orthorhombic WMoN2 (space group Pmm2, orthorhombic) by PBEsol+SOC → DOS within ~0.2 eV of EF 0.528 states/eV per atom, Fermi-surface average of vF 5.184 10⁵ m/s
rhombohedral Cr2S3 (chromium(III) sulfide) (space group R-3, rhombohedral) by hybrid DFT (HSE06) → magnetization M 0.00 μB per atom
tetragonal BaMnSb2 (space group I-4m2, tetragonal), at 8 GPa by DFT (PBEsol) → maximum site-projected spin moment 3.361 μ_B [measured: BaMnSb2 (I4/mmm): ordered moment = 3.95 μB (for Mn, at 4 K, by neutron diffraction, on a single crystal)]
YNi4B (space group P6/mmm) by DFT (PBE) → magnetization M 0.00 μB per atom
TlGaTi2S6 (space group Pmm2) by HSE03 → theoretical energy band gap 0.78 eV
Fe2CoPd (space group P4/mmm), -1.2% uniaxial strain along [001] by DFT (PBEsol) → average volume per atom 12.1 Å³/atom
MgSnO3 (space group R3c), -1% uniaxial strain along [0001] by rigid-ion Morse (force field) → average volume per atom 11.2 Å³/atom
Ti3Zn (space group Pmm2), -0.75% biaxial strain in the (001) plane by DFT (PBE) → DOS within ~0.2 eV of EF 1.089 states/eV per atom, Fermi-surface average of vF 1.465 10⁵ m/s, energy difference ΔE with respect to the unstrained lattice 1.512 meV per atom, average in-plane stress (tensile positive) -1.426 GPa
rhombohedral Al4As3Sb (space group R3m, rhombohedral), (10-10)-plane biaxial strain: +1.2% by GFN1-xTB (tight binding) → energy difference ΔE with respect to the unstrained lattice 2.038 meV per atom, average in-plane stress (tensile positive) 1.174 GPa
rhombohedral LiAlTe2 (lithium aluminum telluride) (space group R-3m, rhombohedral) by HSE06@PBE → theoretical energy band gap 0.64 eV
orthorhombic SrPbO2 (space group Pma2, orthorhombic) by DFT (PBEsol) → lowest optical phonon frequency at Γ (imaginary shown as negative) -115.6 cm-1
rutile titanium dioxide (space group P42/mnm, tetragonal), (001)-plane biaxial strain: +0.5% by DFT (PBEsol) → energy difference ΔE with respect to the unstrained lattice 0.554 meV per atom, average in-plane stress (tensile positive) 1.812 GPa